Calculated properties

Experimentally, MgSiAs2 (I-42d) has a band gap of 1.83 eV. DFT-r2SCAN gives chalcopyrite MgSiAs2 (space group I-42d) a theoretical bandgap of 1.53 eV. DFT-HSE06 gives a substitutionally disordered alloy of MgxZn1−xSiP2 (x = 0.375) (space group I-42d) a theoretical bandgap of 2.01 eV. r2SCAN+U gives Co2V2O5(SeO3)2 (space group P21/m) a theoretical bandgap of 1.99 eV. DFT-HSE06 predicts that a substitutionally disordered alloy of (GaxY1−x)2Se3 (x = 0.75) (space group Cc) (remark: The cell didn't keep the structure that is given, since its atoms moved up to 1.9 Å from their sites, so its values are those of a distorted form) has a theoretical bandgap of 2.14 eV. DFT-HSE06 predicts that a substitutionally disordered alloy of CuAlxB1−xSe2 (x = 0.5) (space group I-42d) has a theoretical bandgap of 2.49 eV. DFT-HSE06 predicts that a random alloy of GaP0.636As0.364 (space group F-43m) has a theoretical bandgap of 2.13 eV. DFT-r2SCAN predicts that BiNiTeO6 (space group P-31c) has a theoretical bandgap of 0.62 eV. DFT-HSE06 predicts that a substitutionally disordered alloy of SrSixGe1−xO3 (x = 0.5) (space group C2/c) has a theoretical bandgap of 5.63 eV. DFT-HSE06 predicts that a random alloy of Ag1.25Cu0.75ZnSiS4 (space group Pc) has a theoretical bandgap of 2.92 eV. DFT-HSE06 predicts that a substitutionally disordered alloy of NixFe1−xTa2O6 (x = 0.75) (space group P42/mnm) has a theoretical bandgap of 2.58 eV. DFT-HSE06 gives a random alloy of La2MgRh0.25Ti0.75O6 (space group P21/c) a theoretical bandgap of 1.79 eV. r2SCAN+rVV10 predicts that TaO2I (space group Cmcm) has a theoretical bandgap of 0.95 eV. DFT-HSE06 gives a substitutionally disordered alloy of YNiSb1−xBix (x = 0.743) (space group F-43m) a theoretical bandgap of 0.34 eV. DFT-HSE06 predicts that a random alloy of TeO1.5S0.5 (space group P41212) (remark: The cell didn't keep the structure that is given, since its atoms moved up to 1.8 Å from their sites, so its values are those of a distorted form) has a theoretical bandgap of 2.66 eV. DFT-r2SCAN gives EuPt2Si2 (space group P4/nmm) a theoretical bandgap of 0.00 eV. In experiments on AgBiS2 (phase not stated), the band gap is 0.9 eV (reflectivity). DFT-r2SCAN predicts that silver bismuth sulphide (AgBiS2) (space group R-3m) has a theoretical bandgap of 0.78 eV. r2SCAN+rVV10 gives BiSbI6 (space group C2) a theoretical bandgap of 2.27 eV. DFT-r2SCAN gives Mg2Si2As3P (space group C2) a theoretical bandgap of 1.53 eV. r2SCAN+rVV10 gives BaMnSi (space group Cmcm) a theoretical bandgap of 0.00 eV. DFT-r2SCAN gives Bi4F15 (space group R-3c) a theoretical bandgap of 0.00 eV. DFT-HSE06 gives a substitutionally disordered alloy of (LaxY1−x)2BiO2 (x = 0.75) (space group I4/mmm) a theoretical bandgap of 0.27 eV. DFT-HSE06 gives a substitutionally disordered alloy of NixMg1−xWO4 (x = 0.25) (space group P2/c) a theoretical bandgap of 4.50 eV. DFT-HSE06 predicts that a substitutionally disordered alloy of HfxZr1−xSe2 (x = 0.63) (space group P-3m1) has a theoretical bandgap of 1.06 eV. DFT-HSE06 gives a substitutionally disordered alloy of Zr(Te1−xSx)2 (x = 0.7595) (space group P-3m1) a theoretical bandgap of 0.93 eV.